## In$_3$Zr in I4/mmm, No. 139, +2.4% (001) biaxial strain
HSEsol results
volume: 22.4 Å³ per atom

## B1 zinc oxide
PET-OMAD-S (machine-learned potential) results
remark: without LO-TO splitting
highest zone-center phonon frequency: 249 cm⁻¹
observed: ZnO (P63mc): highest zone-centre phonon = 551.7 cm⁻¹ (single crystal, 10 K, inelastic neutron scattering)

## ZnSi in R$\bar{3}$m, No. 166, in the unit cell of ZnAl
BEEF-vdW results
remark: doubtful
mean Fermi velocity: 10.58 10⁵ m/s

## PdZr$_8$ in I4/mmm, No. 139
DFT (PBEsol) results
volume: 20.9 Å³ per atom

## HfSiCSn in R3m, No. 160
TM results
density of states within about 0.2 eV of the Fermi level: 0.673 states/eV per atom
mean Fermi velocity: 2.493 10⁵ m/s

## Al$_2$In$_2$AsSb$_3$ in P$\bar{4}$m2, No. 115
DFT (PBEsol) results
volume: 30.0 Å³ per atom

## ordered AgGaSe0.5S0.5Te in P1
MS-PBEl results
calculated smallest direct gap: 0.562 eV

## LaRbSe$_2$ in P$\bar{3}$m1, No. 164
B3LYP results
calculated band gap: 3.58 eV

## NiRuNbW in Pmmm, No. 47
PET-OMat-S (machine-learned potential) results
formation energy: -0.05 eV per atom

## CoMn3Ni4 in P4/mmm, +2.4% uniaxial strain along [110]
OFR2 results
remark: not the ground state
net magnetic moment: 1.13 μB per atom

## HgGaNiCo in Pmmm, No. 47
r2SCAN meta-GGA results
density: 11.97 g/cm³
mean distance to the nearest neighbour: 2.594 Å
mean distance from Ga to its 8 nearest neighbours: 2.611 Å
mean distance from Hg to its 8 nearest neighbours: 2.611 Å

## Sc$_2$C (discandium carbide) in Pnnm, No. 58
HSE06 hybrid DFT results
remark: doubtful: it includes the strain energy of another functional's geometry
formation energy: -0.51 eV per atom

## HgCd$_5$Se$_3$Te$_3$ in P3m1, No. 156
HSE06 hybrid DFT results
mean electron effective mass: 0.08 electron masses

## HfNbCGa in P6$_3$mc, No. 186
DFT (PBEsol) results
density of states within about 0.2 eV of the Fermi level: 0.268 states/eV per atom
shear modulus (Hill average): 111.8 GPa
Young's modulus (Hill average): 275.9 GPa
elastic constant C11: 320.1 GPa
elastic constant C12: 99.07 GPa
elastic constant C13: 111.6 GPa

## Ba2HfS2Te2 in I4/mmm
r2SCAN meta-GGA results
formation energy: -2.03 eV per atom

## NbAu$_3$S$_3$Te in R3m, No. 160
r2SCAN meta-GGA results
mean electron effective mass: 0.28 electron masses

## Pt$_3$Ru in Pmmm, No. 47
DFT (PBEsol) results
density of states within about 0.2 eV of the Fermi level: 1.303 states/eV per atom
mean Fermi velocity: 3.428 10⁵ m/s
Drude plasma energy (mean over directions): 6.466 eV
resistivity times mean free path, ρλ (mean over directions): 5.504 10⁻¹⁶ Ω m²

## Al$_3$InP$_3$Sb in P3m1, No. 156
r2SCAN meta-GGA results
volume: 23.9 Å³ per atom

## Bi$_2$Pb$_3$Te$_6$ in R$\bar{3}$m, No. 166
DFT-LDA results
volume: 32.8 Å³ per atom

## Al$_3$RhZr$_3$Ge$_2$ in P$\bar{6}$2m, No. 189
DFT (PBEsol) results
bulk modulus: 139 GPa

## TaSiP in P4/nmm, No. 129
HSE03 results
bulk modulus: 191 GPa

## NiFeO$_3$ in R$\bar{3}$, No. 148
DFT (PBEsol) results
remark: doubtful
lowest optical phonon at the zone centre (negative if imaginary): 209.7 cm⁻¹

## LiIrS2 in P-3m1
r2SCAN meta-GGA results
lattice constant a: 3.619 Å
density: 6.892 g/cm³
mean distance to the nearest neighbour: 2.461 Å

## PdSiTe in F$\bar{4}$3m, No. 216, in the unit cell of PdGeTe
DFT (PBEsol) results
mean distance to the nearest neighbour: 2.753 Å
mean distance from the Si site to its 4 nearest neighbours: 2.753 Å